DFT results

G0W0@HSE06, with HSE06's spin-orbit coupling run on zinc-blende GaSb in F-43m finished: one-shot GW inversion energy including SOC (negative for inverted band order) = 0.86 eV, calculated G0W0 gap at the same k-point without SOC = 1.10 eV
r2SCAN+rVV10 run on LiCdSb in F-43m finished: density = 5.45 g/cm3, cohesive energy per atom = 2.37 eV atom⁻¹
r2SCAN meta-GGA run on wurtzite zinc monoxide finished: electron effective mass for density of states calculations = 0.20 m_e, valence-band DOS effective mass = 2.94 m_e, static relative permittivity = 9.1; vs experiment: static permittivity 9.26
HSE06's form run on ordered Mg0.75Zn0.25O in I4/mmm, tetragonal finished: fraction of exact exchange satisfying Koopmans' condition = 41.5 %, level of the hole's orbital when empty less that when filled, in HSE06 = -1.05 eV
HSE06 hybrid DFT run on rhombohedral perovskite cesium tribromogermanate finished: a_cubic (HSE06) = 5.57 Å, lowest polar-mode frequency ω calculated with HSE06 = -118 cm⁻¹, negative if imaginary, maximum ferroelectric well depth (HSE06) = 138.1 meV per formula unit, spontaneous polarisation Ps at the polar minimum in HSE06 = 30.3 μC/cm2, HSE06 effective charge Z* of the polar mode = 7.78 e
a simulation of the tandem cell run on ordered In0.75Ga0.25P in P-43m, cubic, thickness: 1500, lifetime: 10 finished: FF_top = 82 %
FDTD run on cubic SrNbO3, thickness: 50 finished: T_vis = 76.1 %, T_sol = 44.4 %, selectivity = 1.71
RPA run on perovskite RbPdF3 finished: J1 (RPA, AFM positive) = 48.13 meV
HSE06 hybrid DFT run on rhombohedral cesium trichlorogermanate in R3m, rhombohedral finished: X-point cost of antiphase displacements of neighbouring chains from HSE06 = 0.26 eV/Å², HSE06 cost of alternation along a chain (X) = 7.1 eV/Å², HSE06 force constant of the softest tilt mode = 0.25 eV/Å² for each anion that moves
r2SCAN+rVV10 run on KNa2Bi in Fm-3m, cubic finished: energy above the convex hull of competing phases = -19 meV per atom
r2SCAN meta-GGA run on AlN in F-43m finished: EF − EV at the p-type doping limit = 0.33 eV, n-type Fermi-level pinning position below the conduction band edge = -1.63 eV
the equilibrium of free and self-trapped holes run on β-gallium sesquioxide, density: 18, kelvin: 300, masses: electron 0.26 hole 7.56 finished: Fermi level relative to the VBM at room temperature = 1.07 eV, fraction of dopant charge compensated by intrinsic defects = 99 %
Independent particles on r2SCAN's bands run on MgZn2O3 in R3m, gap: name QSGW with the vertex gap 4.593 direct_gap 4.593, wavelength: 222 finished: E(α = 1 μm⁻¹) = 4.60 eV, long-wavelength refractive index (IPA) = 1.74
RPA run on KPdF3 in R-3c, rhombohedral finished: J1 (RPA, AFM positive) = 42.05 meV
RPA run on cubic perovskite potassium trifluoronickelate finished: J1 (RPA, AFM positive) = 10.09 meV
HSE06's form, relaxed run on Zn3BeTe4 in P-43m, cubic, N substitutional on Te (N_Te) finished: EC − ED (hybrid functional, relaxed) = 3.05 eV, acceptor transition level of the defect relative to the valence band maximum, from a relaxed hybrid-functional calculation = 0.09 eV, depth of the deepest defect level from the nearest band edge (hybrid functional, relaxed) = 0.09 eV
r2SCAN meta-GGA run on cubic gallium monophosphide finished: cell volume per atom = 20.2 Å³/atom; vs experiment: volume 20.24 Å³/atom (diffraction)
r2SCAN, averaged at 300 K run on zinc-blende ZnSe in F-43m finished: mean hole effective mass mh* = 0.65 m_e; vs experiment: hole mass 0.6 m_e (zincblende, 300 K)
PBEsol+DMFT run on KMoO3 in Pm-3m, cubic, u: 2.7, j: 0.28, wavelength: 1064 finished: intraband plasma frequency ωp calculated within DMFT = 4.58 eV, DMFT screened plasma energy = 1.85 eV, DMFT-calculated real dielectric constant ε1 at a wavelength of 1064 nm = -10.4, imaginary relative permittivity ε″ at 1064 nm from dynamical mean-field theory = 1.9
Independent particles on r2SCAN's bands run on In2GaP3 in Imm2, orthorhombic, gap: 1.545, wavelength: 589 finished: E(α = 1 μm⁻¹) = 1.65 eV, long-wavelength refractive index (IPA) = 3.04
r2SCAN+rVV10 run on POCl2F in Pnma, orthorhombic finished: E_form = -1.72 eV atom⁻¹
r2SCAN meta-GGA run on Na3LiMo4O12 in Im-3m finished: calculated Eg = 0.00 eV
anisotropic Eliashberg theory in PBEsol with spin-orbit coupling run on β-elemental tin in I41/amd, tetragonal, mu star: 0.09 finished: superconducting temperature by anisotropic Eliashberg theory with spin-orbit coupling = 4.2 K
FDTD run on cubic strontium molybdenum trioxide, wavelength: 1064, diameter: 100, height: 30 finished: Q_abs(λ = 1064 nm) = 4.28, spectral position of the disk resonance = 1036 nm, disk Q_abs(λ_res) = 4.63